crystal & space group & case & theory & remark & result & observed \\
\hline
ZnSiO3 & Ibam & started as C2/c & r²SCAN & - & total-energy difference E − E_Ibam 0.000 meV/atom & - \\
orthorhombic CoPdPAs & Pmm2, orthorhombic & - & PBEsol & - & mean atomic volume 14.2 Å³/atom & - \\
tetragonal Ba$_{2}$ZrSnO$_{6}$ & P4/mmm, tetragonal & -1% uniaxial strain along [110] & PBE & - & calculated min. direct gap 3.715 eV & unstrained BaZr0.5Sn0.5O3 (alloy, Pm-3m): band gap 4.2 eV (UV-vis diffuse reflectance at room temperature) \\
cubic perovskite KSnI3 & Pm-3m & - & LDA & - & calculated min. direct gap 0.267 eV & - \\
hexagonal Ga$_{3}$NSe$_{3}$ & P$\bar{6}$2m, hexagonal & at 3 GPa & PBE+D3(BJ) & - & mean atomic volume 23.5 Å³/atom & - \\
Al2PAs & P3m1 & -2% biaxial strain in the (0001) plane & LDA & - & softest optical mode frequency at q = 0 (negative if unstable) 47.69 cm^-1; orientationally averaged electronic relative permittivity ε$_{r}$,∞ 8.811; mean long-wavelength refractive index 2.968 & - \\
Hf2PtNiGe2 & P-4m2 & - & r²SCAN & - & calculated electronic band gap 0.35 eV & - \\
trigonal TiCrN$_{2}$ & P$\bar{3}$m1, trigonal & - & PBEsol & - & mean atomic volume 8.9 Å³/atom & - \\
MgCNi3 & Pm-3m & - & SevenNet-0 (machine-learned potential) & - & mean atomic volume 11.1 Å³/atom & - \\
trigonal Sn$_{2}$S$_{2}$SeTe & P3m1, trigonal & P3m1 order with 30% unlike pairs & PBEsol+D3 & doubtful: it includes the strain energy of another functional's geometry & ΔE relative to the P3m1 ordered structure (40% unlike pairs) 3.932 meV/atom & - \\
monoclinic GeSi$_{2}$N$_{4}$ & Pm, monoclinic & - & GFN1-xTB (tight binding) & - & calculated min. direct gap 3.963 eV & - \\
Al2B2N3P & Pmm2 & - & PBE & doubtful & directionally averaged hole effective mass (harmonic mean) 0.709 m₀ & - \\
willemite-II Si$_{3}$N$_{4}$ & I$\bar{4}$3d, cubic & +2% biaxial strain in the (001) plane & PET-OMAD-S+D3(BJ) (machine-learned potential) & - & strain energy E$_{s}$ 8.337 meV/atom; mean in-plane stress σ$_{∥}$ (positive = tensile) 6.908 GPa & - \\
hexagonal Ge$_{2}$Sb$_{2}$Te$_{5}$ & P$\bar{3}$m1, trigonal & +1% uniaxial strain along [1-100] & rev-vdW-DF2 & - & strain energy E$_{s}$ 0.574 meV/atom; σ (uniaxial, tension positive) 0.625 GPa & - \\
Tl2ClI & P4/mmm & - & PBE & - & mean atomic volume 40.7 Å³/atom & - \\
trigonal WMo$_{3}$S$_{4}$Se$_{4}$ & P3m1, trigonal & +2.4% biaxial strain in the (0001) plane, other dimensions held & PBE & - & calculated min. direct gap 1.075 eV & - \\
cubic SnS$_{2}$ & Fd$\bar{3}$m, cubic & - & SCAN & - & mean atomic volume 23.6 Å³/atom & - \\
AuCrO2 & R-3m & - & PBE & - & ΔH$_{f}$ -1.26 eV atom⁻¹ & - \\
hexagonal NbSSe & P$\bar{6}$m2, hexagonal & P-6m2 order with 5% unlike pairs & r²SCAN & doubtful: it includes the strain energy of another functional's geometry & ΔE relative to the P$\bar{6}$m2 ordered structure (30% unlike pairs) -3.904 meV/atom & - \\
hexagonal W$_{3}$HfS$_{4}$Se$_{4}$ & P$\bar{6}$m2, hexagonal & - & PBE+D3(BJ) & - & mean atomic volume 19.5 Å³/atom & - \\
orthorhombic TiF$_{2}$Br$_{2}$ & Cmmm, orthorhombic & -0.8% biaxial strain in the (010) plane & optB88-vdW & - & calculated min. direct gap 0.492 eV & - \\
hexagonal AlBN$_{2}$ & P$\bar{6}$m2, hexagonal & - & LDA & - & mean atomic volume 11.9 Å³/atom & - \\
As4P3Cl3 & Pc & - & PBEsol+D3 & - & directionally averaged hole effective mass (harmonic mean) 1.618 m₀ & - \\
monoclinic YScSi$_{2}$O$_{7}$ & C2, monoclinic & +2% uniaxial strain along [100] & HSE06 & - & calculated electronic band gap 6.64 eV & - \\
h-BN & - & +1.5% biaxial strain in the (0001) plane & LDA & - & mean atomic volume 9.1 Å³/atom & unstrained BN (P63/mmc): volume 9.04 Å³/atom (diffraction) \\
delafossite CuTaN$_{2}$ & - & +1.6% biaxial strain in the (10-10) plane, other dimensions held & RPBE+U & - & directionally averaged hole effective mass (harmonic mean) 0.332 m₀ & - \\
orthorhombic Zn$_{2}$SSe & Pmn2$_{1}$, orthorhombic & -0.8% biaxial strain in the (010) plane & PBEsol & without LO-TO splitting & maximum zone-center phonon frequency (no LO-TO splitting) 326 cm^-1 & - \\
Ga5AlN6 & R3 & - & r²SCAN & - & softest optical mode frequency at q = 0 (negative if unstable) 150.1 cm^-1; orientationally averaged electronic relative permittivity ε$_{r}$,∞ 5.180; mean long-wavelength refractive index 2.276; linear birefringence (e-ray index minus o-ray index) 0.035 & - \\
trigonal Na$_{2}$SO & P31m, trigonal & -2% biaxial strain in the (0001) plane & PBE & - & strain energy E$_{s}$ 3.352 meV/atom; mean in-plane stress σ$_{∥}$ (positive = tensile) -1.416 GPa & - \\
orthorhombic NiFe & Pmm2, orthorhombic & - & PBE & - & mean density of states in a window of roughly ±0.2 eV centred on E$_{F}$ 0.823 states/eV per atom; electron spin polarization in an energy window around E$_{F}$ -60.15 %; largest on-site spin moment 2.678 Bohr magnetons & NiFe (alloy, Fm-3m): ordered moment 2.6 μB (for Fe, neutron diffuse scattering) \\
rock-salt CsCl & Fm$\bar{3}$m, cubic & - & LAK & - & mean atomic volume 42.2 Å³/atom & volume 43.24 Å³/atom (diffraction) \\
Ti3NiSi4 & Pm & - & PBE & - & mean density of states in a window of roughly ±0.2 eV centred on E$_{F}$ 0.559 states/eV per atom & - \\